NaYTiNbO6F in P4122
functional: HSE06
computed minimum direct band gap: 4.54 eV
computed band gap with SOC: 4.54 eV
ρ$_{calc}$: 4.58 g/cm³
energy above the convex hull of competing phases: 46 meV per atom

orthorhombic InAgSeS in I2$_{1}$2$_{1}$2$_{1}$
functional: HSEsol
computed minimum direct band gap: 1.15 eV
ρ$_{calc}$: 5.45 g/cm³
energy above the convex hull of competing phases: 4 meV per atom

orthorhombic CdOHF in P2$_{1}$2$_{1}$2$_{1}$
functional: r2SCAN
computed minimum direct band gap: 2.66 eV
computed band gap with SOC: 2.58 eV

IrSbP in Pbca
functional: HSE06
computed minimum direct band gap: 1.35 eV
computed band gap with SOC: 1.30 eV

monoclinic MgCuLiSiO$_{4}$ in Pc
functional: HSE06
computed minimum direct band gap: 3.07 eV

Ag2CdSiS4 in Pmn21
functional: HSE06
computed minimum direct band gap: 2.21 eV
computed band gap with SOC: 2.20 eV
measured: band gap 2.56 eV (powder, diffuse reflectance)

hexagonal In$_{2}$C$_{3}$N$_{6}$ in P6$_{3}$22
functional: HSE06
computed minimum direct band gap: 3.27 eV
computed band gap with SOC: 3.26 eV

rhombohedral Al$_{12}$CuLi$_{8}$Na$_{3}$O$_{24}$ in R-3m
functional: HSE06
computed minimum direct band gap: 4.16 eV
ρ$_{calc}$: 3.65 g/cm³
energy above the convex hull of competing phases: 15 meV per atom